First-principles data

CrMo3Ru2 (R-3m), +2.4% biaxial strain in the (11-20) plane, other dimensions held by PBEsol → strain-induced change in total energy 29.95 meV/atom, mean in-plane stress σ_∥ (positive = tensile) 13.13 GPa
Rh3CuAl4 (P4/mmm) by HSE06 → lowest zone-center optical phonon frequency (negative if imaginary) 93.59 cm-1
CuSn (P6/mmm) by r2SCAN+SOC → volume per atom 19 Å³/atom; vs experiment: CuSn (P63/mmc): volume 19.33 Å³/atom (diffraction)
MgAgPdZn (F-43m), on the lattice of MgRhPdZn by r2SCAN-L → density of states within about 0.2 eV of the Fermi energy 0.308 states/eV per atom, mean Fermi velocity ⟨v_F⟩ 11.28 10⁵ m/s
ordered Sn0.375Si0.125Ge0.5 (P-43m) by r2SCAN → volume per atom 27 Å³/atom
Ga2Al2N3As (P3m1), +3% biaxial strain in the (0001) plane by r2SCAN → density of states within about 0.2 eV of the Fermi energy 0.076 states/eV per atom, strain-induced change in total energy 18.36 meV/atom, mean in-plane stress σ_∥ (positive = tensile) 7.392 GPa
EuZnSi (P63/mmc) by MACE-MPA-0 (machine-learned potential) → volume per atom 22 Å³/atom; vs experiment: volume 23.02 Å³/atom (diffraction)
Hf2Sn (I4/mmm) by PBEsol → elastic stiffness coefficient c13 84.74 GPa, elastic stiffness coefficient c33 192.4 GPa, elastic stiffness coefficient c44 94.11 GPa, isotropic Poisson ratio (VRH) 0.318